{"formula": "hexagonal SnGa2CdO6", "sg": "P-6m2", "xc": "WC", "theoretical band gap [eV]": 0.00}
{"formula": "tetragonal HfVCN", "sg": "P4/mmm", "xc": "r2SCAN", "remark": "doubtful: it includes the strain energy of another functional's geometry", "heat of formation [eV per atom]": -1.14}
{"formula": "elemental silver", "xc": "PBEsol", "volume per atom [Å^3/atom]": 16.6, "lab value": "volume = 17.05 Å³/atom (293 K, diffraction)"}
{"formula": "tetragonal GaSc3N4", "sg": "P4/mmm", "xc": "PBEsol", "mass per unit volume [g/cm³]": 4.993, "average nearest-neighbour interatomic distance [angstrom]": 2.170, "a [angstrom]": 3.136, "lattice constant c [angstrom]": 8.816, "average nearest-neighbor distance at the 6-coordinate Ga site [angstrom]": 2.198}
{"formula": "huntite-type Fe3ErB4O12", "sg": "R32", "xc": "PBE+U", "a [angstrom]": 9.609, "lattice constant c [angstrom]": 7.640, "lab value": "a = 9.566, c = 7.591 Å (296 K, diffraction)"}
{"formula": "monoclinic W2TaN3", "sg": "Cm", "xc": "PBEsol", "heat of formation [eV per atom]": -0.65}
{"formula": "SbO2", "sg": "Fm-3m", "case": "on the lattice of BiO2", "xc": "PET-MAD-S 1.6 (machine-learned potential)", "bulk modulus B_0 [GPa]": 93, "lab value": "unstrained SbO2 (β): bulk modulus = 105 GPa"}
{"formula": "tetragonal WZrSe5", "sg": "I4mm", "xc": "PBE", "heat of formation [eV per atom]": -0.28}